With PBEsol, we obtain for L12 Ag3Au a bulk elastic modulus of 133 GPa.
Calculations on HgZnSTe [R3m] with Stillinger-Weber (force field) yield a bulk elastic modulus of 78 GPa.
With SevenNet-l3i5 (machine-learned potential), we obtain for AlY2ScO6 [R3] a bulk elastic modulus of 156 GPa.
With PBEsol, we obtain for Bi2K [Fd-3m] a bulk elastic modulus of 33 GPa.
With PET-OMAD-S (machine-learned potential), we obtain for Zr3HfC3N [R3m] a bulk elastic modulus of 226 GPa.
Calculations on SnHfSSe3 [P3m1] with PBE+D3(BJ) yield a bulk elastic modulus of 36 GPa.
Calculations on RuTaN2 [P3m1] with PET-MAD-S 1.6 (machine-learned potential) yield a bulk elastic modulus of 226 GPa.
Calculations on GaSr2SbO6 [P4/mmm] (lattice fixed to that of Ba2GaSbO6) with MACE-MPA-0 (machine-learned potential) yield a bulk elastic modulus of 93 GPa.
With PBEsol, we obtain for AlGaN2 [P4/mmm] a bulk elastic modulus of 249 GPa.
With rev-vdW-DF2, we obtain for orthorhombic tin monoselenide [Pnma] a bulk elastic modulus of 30 GPa. In the lab, it shows a bulk modulus of 39.8 GPa (GeS-type orthorhombic (Phase I), powder, 300 K, EOS fit to synchrotron XRD P-V data).
Calculations on PtWO4 [Cmmm] with SevenNet-0 (machine-learned potential) (remark: doubtful: it relaxed to a cell whose proportions differ from the given one's by over 8%) yield a bulk elastic modulus of 237 GPa.
With PET-OMat-S (machine-learned potential), we obtain for tantalum carbide [F-43m] a bulk elastic modulus of 220 GPa. When TaC (rock salt, Fm-3m) is measured, the bulk modulus is 283 GPa (single crystal, from measured single-crystal elastic constants).